1. zinc orthosilicate phase II, Cr at the Zn position, 1 out of 12: r²SCAN (remark: doubtful) calculated largest energy gap near the Fermi level 1.640 eV; vs measured: undoped Zn2SiO4 (willemite, R-3): band gap 5.4 eV
2. MgHgSi2P4 [I-4]: HSE calculated largest energy gap near the Fermi level 2.217 eV, calculated gap between the highest occupied and lowest unoccupied levels 2.217 eV
3. HfSnSe₄ [P3̄m1], Ga at the Sn position, 1 out of 6: HSEsol (remark: doubtful: a hybrid seldom loses a moment, so this one has probably kept a false state from its start) calculated largest energy gap near the Fermi level 1.005 eV, calculated gap between the highest occupied and lowest unoccupied levels 0.000 eV, total spin magnetic moment of the cell 0.000 Bohr magnetons, largest on-site spin moment 0.001 Bohr magnetons
4. LaAg₅F₈ [I4̄m2], Hg at the Ag position (site 2 of 2), 10% Hg substitution: MS-B86bl calculated largest energy gap near the Fermi level 0.978 eV, calculated gap between the highest occupied and lowest unoccupied levels 0.000 eV
5. CaMgAsO4F [C2/c]: mBJ calculated largest energy gap near the Fermi level 6.837 eV, calculated gap between the highest occupied and lowest unoccupied levels 6.837 eV
6. MgCd7Te8 [Fmm2]: HSE calculated largest energy gap near the Fermi level 1.744 eV, calculated gap between the highest occupied and lowest unoccupied levels 1.744 eV
7. CsRbAuP [Amm2], neutral Au vacancy, 32-atom cell: HSE calculated largest energy gap near the Fermi level 0.836 eV, calculated gap between the highest occupied and lowest unoccupied levels 0.085 eV, total spin magnetic moment of the cell 1 Bohr magnetons, largest on-site spin moment 0.360 Bohr magnetons
8. Y₂LuScO₆ [P6̄m2], S at the O position (next to 3 Lu), 1 out of 18: HSE calculated largest energy gap near the Fermi level 4.152 eV, calculated gap between the highest occupied and lowest unoccupied levels 4.152 eV
9. ScAgTe₂ [P3̄m1]: r²SCAN calculated largest energy gap near the Fermi level 0.481 eV, calculated gap between the highest occupied and lowest unoccupied levels 0.481 eV
10. In₇GaAs₆Sb₂ [Pm]: HSE calculated largest energy gap near the Fermi level 0.206 eV, calculated gap between the highest occupied and lowest unoccupied levels 0.206 eV
11. TaNbO₅ [C2], F at the O position (site 1 of 6), 1 out of 30: r²SCAN calculated largest energy gap near the Fermi level 3.099 eV, calculated gap between the highest occupied and lowest unoccupied levels 0.193 eV
12. MgZn₃Se₃Te [P3m1], Bi at the Te position, 1 out of 4: HSEsol (remark: doubtful) calculated largest energy gap near the Fermi level 0.448 eV, total spin magnetic moment of the cell 0.000 Bohr magnetons, largest on-site spin moment 0.000 Bohr magnetons
13. thallium(I) orthoborate [P6₃/m]: HSE calculated largest energy gap near the Fermi level 2.113 eV, calculated gap between the highest occupied and lowest unoccupied levels 2.113 eV
14. Ba₂AuO₂I [R3̄m]: RS-DDH calculated largest energy gap near the Fermi level 4.239 eV, calculated gap between the highest occupied and lowest unoccupied levels 4.239 eV
15. In2Al6AsSb7 [P3m1], P substituting for Sb (site 6 of 7), 1 in 28: HSE calculated largest energy gap near the Fermi level 0.661 eV, calculated gap between the highest occupied and lowest unoccupied levels 0.661 eV
16. In₅Ga₃N₈ [Pm], Al at the In position (site 3 of 5), 1 out of 10: GGA-PBEsol calculated largest energy gap near the Fermi level 0.385 eV, calculated gap between the highest occupied and lowest unoccupied levels 0.385 eV
17. NaGdSe₂ [R3̄m], S at the Se position, 25% S substitution: PBE0-1/3 calculated largest energy gap near the Fermi level 3.522 eV, calculated gap between the highest occupied and lowest unoccupied levels 3.522 eV, total spin magnetic moment of the cell 14 Bohr magnetons, largest on-site spin moment 7.037 Bohr magnetons
18. Ba2CuTeO6 [C2/m]: PBE0-1/3 (remark: doubtful) calculated largest energy gap near the Fermi level 4.885 eV
19. SrPbSe₂ [R3̄m], neutral O at an interstitial site, supercell of 28 atoms: SCAN0 calculated largest energy gap near the Fermi level 2.901 eV, calculated gap between the highest occupied and lowest unoccupied levels 2.901 eV
20. In₂Al₅Sb₇ [Imm2]: HSE calculated largest energy gap near the Fermi level 1.527 eV, calculated gap between the highest occupied and lowest unoccupied levels 1.527 eV
21. chalcopyrite MgSiAs2 [I-42d]: DSH calculated largest energy gap near the Fermi level 1.937 eV, calculated gap between the highest occupied and lowest unoccupied levels 1.937 eV; vs measured: band gap 1.83 eV
22. Ba₄Bi₂O [P2₁/m], neutral Bi vacancy defect (11-fold site), supercell of 28 atoms: HSE calculated largest energy gap near the Fermi level 0.262 eV, calculated gap between the highest occupied and lowest unoccupied levels 0.196 eV, total spin magnetic moment of the cell 1 Bohr magnetons, largest on-site spin moment 0.025 Bohr magnetons
23. ZnMn₃O₇ [R3̄], Li at the Zn position, 1 out of 4: r²SCAN+rVV10 (remark: not the ground state) calculated largest energy gap near the Fermi level 1.869 eV, calculated gap between the highest occupied and lowest unoccupied levels 0.000 eV
24. rubidium lanthanum tungstate [C2/m], S at the O position (site 4 of 5), 1 out of 16: HSE calculated largest energy gap near the Fermi level 3.820 eV, calculated gap between the highest occupied and lowest unoccupied levels 3.820 eV